First-principles data

With r2SCAN+rVV10, we obtain for Nb3O5F4 (C2/m) an average volume per atom of 15.3 Å³ per atom.
With r2SCAN, we obtain for InTi2C MAX phase an average volume per atom of 15.0 Å³ per atom.
Calculations on Ti2HfN (Cmmm) with r2SCAN yield an average volume per atom of 14.8 Å³ per atom.
With r2SCAN, we obtain for W7AlLiSi13N28 (R3) an average volume per atom of 10.9 Å³ per atom.
Calculations on SnPbAg6Ge6Si2P12 (Cm) with r2SCAN yield an average volume per atom of 20.2 Å³ per atom.
With r2SCAN, we obtain for V3Bi2Cs3O12 (R3c) an average volume per atom of 20.9 Å³ per atom.
With r2SCAN, we obtain for Au3Rb2 (Immm) an average volume per atom of 29.2 Å³ per atom. As measured, it has a volume of 28.51 Å³/atom (diffraction).
With r2SCAN, we obtain for Tl2MgNiAl10F36 (P-1) an average volume per atom of 12.2 Å³ per atom.
With r2SCAN, we obtain for Ge4SiO4TeSe5 (C2) an average volume per atom of 29.1 Å³ per atom.
Calculations on Li6MgHf4Ir4Sn5 (I-4) with r2SCAN yield an average volume per atom of 16.7 Å³ per atom.
Calculations on Tl3AsTe3 (P213) with r2SCAN+rVV10 yield an average volume per atom of 33.4 Å³ per atom.
With r2SCAN, we obtain for Sc3Si5 (Fdd2) an average volume per atom of 17.0 Å³ per atom.
With r2SCAN, we obtain for ScMgAgSe3 (R3m) an average volume per atom of 23.3 Å³ per atom.
Calculations on MgCdSn2O6 (R3) with HSE06 yield an average volume per atom of 12.1 Å³ per atom.
With r2SCAN+rVV10, we obtain for NF3·HF (Cm) an average volume per atom of 11.9 Å³ per atom.
With r2SCAN, we obtain for Sn2GeRuS4 (Cc) an average volume per atom of 21.7 Å³ per atom.
Calculations on Ca2O2F2 (P21/m) with r2SCAN+rVV10 yield an average volume per atom of 12.6 Å³ per atom.
With r2SCAN+rVV10, we obtain for PbHfS3 (Cmcm) an average volume per atom of 22.6 Å³ per atom. In experiments on PbHfS3 (Pnma), the volume is 23.40 Å³/atom (diffraction).
Calculations on Ru2MoW (Pmm2) with SCAN yield an average volume per atom of 14.5 Å³ per atom.
With r2SCAN+U, we obtain for Nb2CuO6 (P222) an average volume per atom of 11.9 Å³ per atom. Experimentally, Nb2CuO6 (Pbcn) has a volume of 11.26 Å³/atom (diffraction).
With r2SCAN+rVV10, we obtain for CuRb5As2 (P63/mmc) an average volume per atom of 36.7 Å³ per atom.
With r2SCAN+rVV10, we obtain for SnSbP (Pbam) an average volume per atom of 27.8 Å³ per atom.
Calculations on Be3Zn2Si5N10 (Pc) with HSE06 yield an average volume per atom of 9.1 Å³ per atom.
With r2SCAN+rVV10, we obtain for Lu2PSe (I41/amd) an average volume per atom of 21.3 Å³ per atom.